Simulation summary

DSH predicts that CH3N3O2Se in P-1 (at 4 GPa) has a theoretical minimum direct band gap of 6.871 eV.
DFT (LDA) gives Cu2HgS2Te2Zr in C2, No. 5 a theoretical minimum direct band gap of 0.293 eV.
DFT-HSE06 gives ordered Ba3Si0.5Ge0.5O in I-42m, No. 121 (under uniaxial strain of +1.5% in the [110] direction) a theoretical minimum direct band gap of 0.334 eV.
DFT-PBEsol predicts that Hf2MgO5 in Cmcm, No. 63 has a theoretical minimum direct band gap of 4.841 eV.
HSE06+D3 gives HfPt2S2Se4 in P3m1, No. 156 (biaxial ε∥ = -2.4%, (0001) plane) a theoretical minimum direct band gap of 1.792 eV, an elastic strain energy of 14.63 meV atom⁻¹ and an average in-plane stress (tensile positive) of -4.442 GPa.
DFT-HSE06 predicts that CLaO in C2/m, No. 12 has a theoretical minimum direct band gap of 4.385 eV.
DFT-HSE06 predicts that Zr3Pt2NiSi3 in Imm2 has a theoretical minimum direct band gap of 1.411 eV.
DSH gives LuInCr2O8 in P-3m1 a theoretical minimum direct band gap of 2.955 eV.
DFT-HSE06 gives BiF6LiRb2 in Fm-3m, No. 225 a theoretical minimum direct band gap of 6.705 eV.
DD-r2SCANH gives OSe3Te in P1, No. 1 (biaxial ε∥ = -1.5%, (001) plane) a theoretical minimum direct band gap of 1.821 eV.
DFT-HSE06 gives Al3GaP4S12Se4 in P1 (+1% biaxial strain in the (001) plane, other dimensions held) a theoretical minimum direct band gap of 3.321 eV.
rMGGAC predicts that ordered Si0.5Ge0.5 in Pnnm, No. 58 has a theoretical minimum direct band gap of 1.321 eV.
SCAN0 predicts that C6H2B2Cl2Se4 in P-1, No. 2 has a theoretical minimum direct band gap of 4.822 eV.
DFT-HSE06 gives CdPb5Se3Te3 in P3m1, No. 156 ((11-20) in-plane biaxial strain of -4.5%, no out-of-plane cell relaxation) a theoretical minimum direct band gap of 0.727 eV, a harmonic mean of the directional hole effective masses of 0.161 mₑ and an average in-plane stress (tensile positive) of -6.307 GPa.
DFT-HSE06 gives C5Si4Zr in P3m1, No. 156 a theoretical minimum direct band gap of 1.718 eV.
PBE0@PBE predicts that F6Rb2Si in Fm-3m, No. 225 has a theoretical minimum direct band gap of 10.37 eV.
HSEsol gives Sr3MoS6 in C2/m a theoretical minimum direct band gap of 0.649 eV.
evGW0@r2SCAN predicts that monoclinic AgCNS ([100], [010] shear strain component = +2.25%) has a theoretical minimum direct band gap of 4.192 eV.
HSE06+D3(BJ) predicts that Au2Br6Te in R-3, No. 148 has a theoretical minimum direct band gap of 2.489 eV and a harmonic mean of the directional hole effective masses of 1.089 mₑ.
HSE06+D3(BJ) predicts that C4H9NO2Se in P-1, No. 2 (+1% [010] uniaxial strain, lateral dimensions fixed) has a theoretical minimum direct band gap of 5.210 eV and a harmonic mean of the directional hole effective masses of 2.592 mₑ.
HSEsol gives Ne in Im-3m, No. 229 a theoretical minimum direct band gap of 14.70 eV. As measured, Ne (Fm-3m) has an optical gap of 17.59 eV (n=1 exciton in vacuum-ultraviolet absorption).
DFT-HSE06 predicts that O9PbSn2Sr3 in P-3m1, No. 164 (under 4 GPa pressure) has a theoretical minimum direct band gap of 2.584 eV.
rVV10 predicts that C6H10Cl4N4Sn in P-1, No. 2 has a theoretical minimum direct band gap of 1.659 eV.
DFT-r2SCAN gives BrCl3Cs2Ge in I4mm, No. 107 a theoretical minimum direct band gap of 1.809 eV.
DFT-PBEsol predicts that AlGa2N3 in P3m1, No. 156 (biaxial ε∥ = -2%, (0001) plane) has a theoretical minimum direct band gap of 2.443 eV. Measurements on AlGa2N3 (alloy, P63mc) find a band gap of 4.09 eV (film, photoluminescence peak).
MS2 predicts that Pb4HfZr3S12 in Pm has a theoretical minimum direct band gap of 1.537 eV.
GW (G0W0 from r2SCAN) predicts that chalcopyrite As2MgSi has a theoretical minimum direct band gap of 1.885 eV and a median energy of optical excitations of 4.930 eV. In the lab, it shows a band gap of 1.83 eV.
HSE06@PBE predicts that BBe2H2KO3 in R32, No. 155 (using the KBe2BO3F2 cell parameters) has a theoretical minimum direct band gap of 6.337 eV.
DFT-HSE06 predicts that Ag4Se2Te in P1, No. 1 (under uniaxial strain of +2% in the [100] direction) (remark: doubtful) has a theoretical minimum direct band gap of 0.913 eV.
DFT-HSE06 gives B3InN4 in Amm2, No. 38 (biaxial ε∥ = -0.75%, (010) plane) a theoretical minimum direct band gap of 2.057 eV, a harmonic mean of the directional hole effective masses of 0.745 mₑ, an elastic strain energy of 1.885 meV atom⁻¹ and an average in-plane stress (tensile positive) of -4.017 GPa.
DFT-PBEsol gives Ca2ZrO4 in I4/mmm (on the lattice of Ca2MoO4) a theoretical minimum direct band gap of 3.549 eV.
TASK predicts that GeMoSi in P3212, No. 153 ((11-20) in-plane biaxial strain of +1.5%, no out-of-plane cell relaxation) (remark: doubtful: the gap is so narrow that the bands may be crossed or inverted) has a theoretical minimum direct band gap of 0.551 eV.